Simulation summary

SrPbRu2O6 [#121], (110)-plane biaxial strain: +1% | optB88-vdW | total magnetic moment per atom: 0.3 Bohr magnetons per atom
CoAg2Al [P3m1], at 10 GPa | GGA-PBE (remark: doubtful) | total magnetic moment per atom: 0.2 Bohr magnetons per atom
L12 MnPt3 [#221] | r2SCAN+rVV10 | total magnetic moment per atom: 1.2 Bohr magnetons per atom [measured: saturation moment per atom 1.01 μB]
Bi2RuFeO6 [#12], P = 3 GPa | HSE06 | total magnetic moment per atom: 0.6 Bohr magnetons per atom
Ba4CrO6 [#167] | r²SCAN | total magnetic moment per atom: 0.2 Bohr magnetons per atom
Ni2SiO4 (nickel(II) orthosilicate) [#227], FM state | PBE+U | total magnetic moment per atom: 0.6 Bohr magnetons per atom
CuNi2O3 [#12], ε_[001] = -1.6%, uniaxial | GGA-PBEsol | total magnetic moment per atom: 0.1 Bohr magnetons per atom
CsLuMn2O6 [P-6m2] | GGA-PBE | total magnetic moment per atom: 0.6 Bohr magnetons per atom
CrWN2 [#187] | rSCAN (remark: doubtful) | total magnetic moment per atom: 0.4 Bohr magnetons per atom
Mn2Co4GaPb [#166] | GGA-PBEsol | total magnetic moment per atom: 1.1 Bohr magnetons per atom
CaMn2Se3 [#164] | PBE+D2 (remark: not the ground state) | total magnetic moment per atom: 1.6 Bohr magnetons per atom
PdCo3 [Cmmm] | LDA | total magnetic moment per atom: 1.4 Bohr magnetons per atom
CsScCoF6 [#74] | PBE+U | total magnetic moment per atom: 0.0 Bohr magnetons per atom
NiZnTi2O6 [#146] | GGA-PBEsol | total magnetic moment per atom: 0.2 Bohr magnetons per atom
Cu3Mn2VO6 [#8] | r²SCAN | total magnetic moment per atom: 0.0 Bohr magnetons per atom
TiYAl2O6 [P4/mmm], at 20 GPa | GGA-PBE | total magnetic moment per atom: 0.1 Bohr magnetons per atom